Computed values

InP3 (space group R-3m), at 2 GPa
functional: PBE
volume: 20.0 Å³ per atom
observed: InP3 (R-3m) at ambient pressure: volume = 19.79 Å³/atom (diffraction)

CuO2Sn (space group P4mm), pressure: 3 GPa
functional: PBE+D3(BJ)
volume: 13.8 Å³ per atom

In3GaPSb2As (space group Pmm2), -3% uniaxial strain along [001]
functional: PET-OMat-S (machine-learned potential)
volume: 30.3 Å³ per atom

elemental selenium (space group Pbam)
functional: r2SCAN+D3(BJ)
volume: 24.5 Å³ per atom
observed: Se (P21/c): volume = 30.13 Å³/atom (diffraction)

Ti3Zn (space group Pmm2), biaxial ε_∥ = +1.5%, (001) plane
functional: PBE
volume: 16.8 Å³ per atom

Ge5Se2Te3 (space group R-3m)
functional: PBEsol
volume: 24.0 Å³ per atom

orthorhombic ZnSiN2 (space group Pna21), +0.5% biaxial strain in the (001) plane
functional: PBEsol+D3
volume: 10.3 Å³ per atom

WSiC2 (space group P63mc), at 5 GPa
functional: PBEsol
volume: 11.3 Å³ per atom

O4SiSn (space group Cmmm), biaxial ε_∥ = +1.5%, (001) plane
functional: PET-OMat-S (machine-learned potential)
volume: 10.4 Å³ per atom

yttrium orthotantalate (space group I-4m2)
functional: PBEsol
volume: 14.6 Å³ per atom
observed: YTaO4 (P2/c): volume = 12.25 Å³/atom (diffraction)

cubic ClCsO4
functional: PBE
volume: 22.0 Å³ per atom
observed: volume = 21.01 Å³/atom (diffraction)

Cd2HgSeTe2 (space group P3m1), biaxial ε_∥ = +1.5%, (0001) plane
functional: r2SCAN
volume: 33.9 Å³ per atom

nickel monoantimonide (space group Cmcm)
functional: PW91
volume: 17.9 Å³ per atom
observed: NiSb (P63/mmc): volume = 17.22 Å³/atom (diffraction)

BiPbSbSn (space group R3m)
functional: PBE
volume: 34.7 Å³ per atom

HgSeTeZn (space group R3m), +2% [11-20] uniaxial strain
functional: vdW-DF-cx
volume: 29.5 Å³ per atom

LuTaO4 (space group P21/c)
functional: SevenNet-0 (machine-learned potential)
volume: 12.5 Å³ per atom
observed: LuTaO4 (P2/c): volume = 11.92 Å³/atom (diffraction)